At the PBEsol+D3 level, the (100) surface of In5As2Sb3 [Imm2] (9.0 Å film) shows a computed lowest direct bandgap of 0.879 eV. In the lab, bulk InAs0.4Sb0.6 (alloy, F-43m) shows an optical gap of 0.1 eV (298 K, approximate composition of gap minimum; may be raised by Moss-Burstein shift, optical absorption).
According to HSE12, Pb4CdSTe4 [R-3m] has a computed lowest direct bandgap of 1.231 eV and a hole effective mass (harmonic mean over directions) of 0.251 m₀.
At the HISS level, the (1 0 0) face of BeGeN2 [Pna21] (5.1 Å thick layer) shows a computed lowest direct bandgap of 3.985 eV. Measurements on bulk BeGeN2 (Pmc21) find a band gap of 4.9 eV (powder, diffuse reflectance).
At the HSE12s level, the (11-20) face of RbKAg2Te2 [P-3m1] (9.5 Å thick layer) shows a computed lowest direct bandgap of 2.317 eV.
According to HSEsol, the (1 0 0) face of CsPb2F5 [I4/mmm] (9.4 Å thick layer) (remark: doubtful: the cells may differ in a second way, such as a distortion that only some of them made, so their differences needn't come from the stated change) has a computed lowest direct bandgap of 5.418 eV.
According to HISS, a thin film exposing the (010) face of IrAsTe (roughly 12 Å in thickness, outermost Te sites occupied by Se) has a computed lowest direct bandgap of 1.820 eV.
According to HSE06, the (010) surface of K2W2O7 [P21/c] (20.6 Å film) has a computed lowest direct bandgap of 4.427 eV.
At the r2SCAN+D3(BJ) level, a 2D form of Mo2SSeTe2 [Cm] (2-layer slab) shows a computed lowest direct bandgap of 1.195 eV.
At the HSE06 level, the (0 1 0) face of SnSeTe [Pnma] (6.0 Å thick layer) shows a computed lowest direct bandgap of 1.331 eV.
At the BEEF-vdW level, the (1 0 0) face of MgZn4S4Se [Imm2] (7.7 Å thick layer) shows a computed lowest direct bandgap of 2.332 eV.
At the EV93 level, the (11-20) face of KNaTeBr6 [P312] (14.7 Å thick layer) shows a computed lowest direct bandgap of 1.312 eV.
According to HSE06, the (0 1 0) face of scandium(III) telluride [C2/m] (12.2 Å thick layer) has a computed lowest direct bandgap of 1.334 eV.